Calculated properties

With DFT-r2SCAN, we obtain for Al2PAs [P-4m2] a calculated band gap of 1.79 eV.
With SG4, we obtain for LaBi2 [P4/nmm] a DOS near E_F (about ±0.2 eV) of 0.794 states/eV per atom.
With DFT-HSE06, we obtain for Cd6S2SeTe3 [P3m1] (under biaxial strain of -1.6% in the (10-10) plane) a calculated direct band gap of 0.864 eV, a strain-induced change in total energy of 3.948 meV per atom and a mean in-plane stress σ_∥ (positive = tensile) of -1.149 GPa.
Calculations on Na2ScAsSe2S2 [P2/m] with DFT-r2SCAN yield a formation energy of -1.24 eV per atom.
With HISS, we obtain for AuAl [P21/m] (uniaxial [001] strain of +1.5%) an atomic volume of 16.9 Å³/atom.
With HSEsol, we obtain for Gd2B3C2 [Cmmm] (uniaxial [001] strain of +1.5%) a total magnetic moment per atom of 2.06 μ_B/atom.
With DFT (LDA), we obtain for Fe6PtPdIr2 [P4mm] (remark: not the ground state; doubtful: it includes the strain energy of another functional's geometry) a formation energy of 0.01 eV per atom.
Calculations on CoAg3Al3 [R3m] with EAM (force field) yield a bulk elastic modulus of 110 GPa.
Calculations on MnRh2SO8 [P2/m] with OFR2 (remark: doubtful: it includes the strain energy of another functional's geometry) yield a formation energy of -0.99 eV per atom.
Calculations on HfNbMoS6 [R3] with r2SCAN+SOC (remark: not the ground state) yield a calculated band gap of 0.00 eV.
With DFT-PBEsol, we obtain for La3AgO6 [P2/m] (using the La3CuO6 cell parameters) a bulk elastic modulus of 146 GPa.
Calculations on Ba2Pb4HfO8 [I4/mmm] (P = 9 GPa) with DFT-PBEsol yield a calculated direct band gap of 0.888 eV.
Calculations on Ba2GaSe4 [P21/c] with DFT-PBEsol (remark: without LO-TO splitting) yield a top zone-centre optical mode of 274 cm^-1.
With r2SCAN+D4, we obtain for C2H6Zn [P21/c] (remark: doubtful) a hole effective mass (harmonic mean over directions) of 2.416 m0.
Calculations on MgAg2Mn2O6 [R-3] with HSE12s yield a total magnetic moment per atom of 0.55 μ_B/atom.
With DFT-HSE06, we obtain for ruthenium monosilicide [Pmmn] a DOS near E_F (about ±0.2 eV) of 0.292 states/eV per atom and an average v_F of 6.254 10⁵ m/s.
With DFT (LDA), we obtain for AlBN2 [P3m1] an atomic volume of 8.0 Å³/atom.
With r2SCAN-L, we obtain for VMo3B4 [Pm] a DOS near E_F (about ±0.4 eV) of 0.512 states/eV per atom.
With SG4, we obtain for Ba4Bi2S [I4/mmm] a calculated direct band gap of 0.453 eV.
Calculations on NbAu5 [Cmmm] (under biaxial strain of +1% in the (001) plane) with DFT-PBEsol yield a DOS near E_F (about ±0.2 eV) of 0.851 states/eV per atom, a strain-induced change in total energy of 0.804 meV per atom and a mean in-plane stress σ_∥ (positive = tensile) of 0.951 GPa.
Calculations on PbMoF6 [P312] with PBEsol+SOC (remark: doubtful: it includes the strain energy of another functional's geometry) yield an E − E(R-3m) of -20.99 meV per atom.
Calculations on LaTaN2O [Fmmm] (initial structure: Fmmm) with DFT-HSE06 yield a calculated direct band gap of 1.646 eV and a 50th-percentile optical transition energy of 6.018 eV. When LaTaN2O (alloy, Imma) is measured, the band gap is 2.0 eV (optical measurement).
Calculations on ZrWGe2Si2 [C2/m] (at 2.5 GPa) with SCAN+rVV10 yield a DOS near E_F (about ±0.2 eV) of 0.292 states/eV per atom.
With CHGNet 0.3.0+D3(BJ) (machine-learned potential), we obtain for HoSCl [Pmmn] (remark: without LO-TO splitting) a top zone-centre optical mode of 224 cm^-1.